At the DFT (r2SCAN) level, PtTi4Al5 [P4/m] (-1.2% uniaxial strain along [001]) shows an atomic volume of 15.7 Å3/atom.
At the hybrid DFT (HSE06) level, AsBCaO₅ [P3₁21] shows an atomic volume of 11.6 Å3/atom.
According to r2SCAN+D3(BJ), tantalum tin telluride (Ta₂Sn₃Te₁₀) [P3̄m1] has an atomic volume of 30.5 Å3/atom.
In the lab, unstrained CdO (Fm-3m) shows a volume of 12.94 Å³/atom (diffraction). At the DFT (PBEsol) level, rock-salt cadmium oxide ((110) plane strained biaxially by -1%) shows an atomic volume of 12.9 Å3/atom.
At the r2SCAN+D3(BJ) level, platinum vanadium sulfide (PtV₂S₆) [C2/m] (-2% [010] uniaxial strain) shows an atomic volume of 17.1 Å3/atom.
At the PET-OMat-S (machine-learned potential) level, Hf3PdCoPtAl3 [P-6] shows an atomic volume of 16.9 Å3/atom.
According to DFT (r2SCAN), the W-Nb compound W₅Nb [P4/mmm] has an atomic volume of 16.2 Å3/atom.
At the hybrid DFT (HSE06) level, Heusler AlCo₂Nb [Fm3̄m] shows an atomic volume of 13.2 Å3/atom.